First-principles data

1. tetragonal VIr, -0.75% biaxial strain in the (001) plane: PET-OMat-S (machine-learned potential) E<sub>strained</sub> − E<sub>unstrained</sub> 1.645 meV per atom, average in-plane stress (tensile positive) -2.488 GPa
2. L12 Pd<sub>3</sub>Fe, +2.4% biaxial strain in the (001) plane, other dimensions held: PW91 magnetic moment 1.06 μB/atom; vs measured: unstrained Pd3Fe (Pm-3m): net moment = 1.1 μB/atom (reduced to 0 K, by magnetic induction measurements)
3. RuCoNiSi<sub>6</sub> in P3m1, No. 156: PET-OMat-S (machine-learned potential) volume per atom 13.8 A^3/atom
4. MoCr<sub>2</sub>Si<sub>6</sub> in C222, No. 21, +0.5% biaxial strain in the (010) plane: DFT-PBEsol E<sub>strained</sub> − E<sub>unstrained</sub> 0.845 meV per atom, average in-plane stress (tensile positive) 2.433 GPa
5. Ge3SSe2 in P-3m1: DFT (LDA) (remark: without LO-TO splitting) highest-frequency Γ mode without LO–TO splitting 231 cm⁻¹
6. wurtzite SiC, started as wurtzite: GFN1-xTB (tight binding) E − E(P3m1) 22.94 meV per atom
7. RbPtFeF5 in Imma: PBE+U heat of formation -2.27 eV atom⁻¹
8. Ti<sub>2</sub>Rh<sub>3</sub>Co<sub>3</sub> in P-4m2, No. 115, +1.5% biaxial strain in the (001) plane, other dimensions held: DFT-PBE DOS within ~0.2 eV of E<sub>F</sub> 1.293 states/eV per atom, spin polarisation near the Fermi level -24.68 %, maximum site-projected spin moment 1.140 Bohr magnetons, E<sub>strained</sub> − E<sub>unstrained</sub> 6.891 meV per atom, average in-plane stress (tensile positive) 5.379 GPa
9. AlBN<sub>2</sub> in R3m, No. 160, +2% biaxial strain in the (0001) plane: DFT-PBEsol ε<sub>⊥</sub> (normal to the (0001) plane) -0.594 %
10. CdPt3 in Pm-3m, on the lattice of MnPt3: r²SCAN+rVV10 bulk modulus B<sub>0</sub> 325 GPa
11. Sr<sub>2</sub>HfTiO<sub>6</sub> in P4/m, No. 83, +0.75% biaxial strain in the (001) plane: DFT-PBE ε<sub>⊥</sub> (normal to the (001) plane) -0.452 %
12. zinc-blende GaAs in F-43m: DFT-PBEsol bulk modulus B<sub>0</sub> 69 GPa; vs measured: bulk modulus = 74.66 GPa (298 K, isothermal)